Computed values

Ge4SeTe3 (Cm); DFT-LDA; formation enthalpy -0.1 eV atom⁻¹
ferroelectric LiTaO3, +2% uniaxial strain along [1-100]; DFT (PBEsol); cell volume per atom 11 Å³/atom [observed: unstrained LiTaO3 (R3c): volume = 10.57 Å³/atom (293 K, diffraction)]
Sr4Hg5La (P4/mmm); DFT (PBEsol); formation enthalpy -0.6 eV atom⁻¹
W2TiS5Te (Cm), -1% biaxial strain in the (001) plane; HSE06+D3; lattice parameter along the a axis 15.90 Å; length of lattice vector b 3.215 Å; c-axis length 7.502 Å; ρ 6.628 g/cm3; average nearest-neighbor distance 2.411 Å; shortest Te–neighbor distance in the first coordination shell 2.707 Å